In experiments on SnTe (Fm-3m), the volume is 31.45 Å³/atom (diffraction). With DFT-LDA, we obtain for SnTe (R3m) an atomic volume of 30.8 Å³ per atom.
Calculations on orthorhombic Ag₂CdSe₂SnTe₂ (Fmm2, #42) with r2SCAN meta-GGA yield a calculated Eg of 0.00 eV.
With TASK, we obtain for Cu2InGaS4 (I-4) (-1.5% uniaxial strain along [110]) a calculated smallest valence-to-conduction band gap at the same k-point of 1.419 eV.
With DFT (PBEsol), we obtain for triclinic P₃SbSiSnZn₂ (P1, #1) a calculated Eg of 0.65 eV.
Calculations on cubic AuInSc (F4̄3m, #216) with LAK yield an atomic volume of 24.1 Å³ per atom.
Calculations on RbF2 (I4/mmm) (+2% uniaxial strain along [100]) with LDA (VWN) yield a density of states within about 0.2 eV of the Fermi energy of 1.354 states/eV per atom and a ⟨vF⟩ of 1.296 10⁵ m/s.
With PBEsol+U, we obtain for cubic MnO₆Pb₂Te (Fm3̄m, #225) (remark: not the ground state) an atomic volume of 13.1 Å³ per atom.
Calculations on ScTiPt2 (P4/mmm) (on the lattice of ScTiNi2) with v2-sregTM yield a density of states within about 0.2 eV of the Fermi energy of 0.991 states/eV per atom and a ⟨vF⟩ of 4.458 10⁵ m/s.
With r2SCAN meta-GGA, we obtain for YRuGa5 (P4/mmm) a bulk resistivity at room temperature of 20.8 μΩ-cm.
Calculations on rhombohedral BaC₂MgO₆ (R3̄, #148) with AFQMC yield a cohesive energy of 5.833 eV per atom.
Calculations on tetragonal AlGaNi₂ (P4/mmm, #123) with r2SCAN meta-GGA yield a bulk resistivity at room temperature of 7.5 μΩ-cm.
With r2SCAN meta-GGA, we obtain for YZn2Ga2 (I4/mmm) (at 3 GPa) an atomic volume of 17.4 Å³ per atom.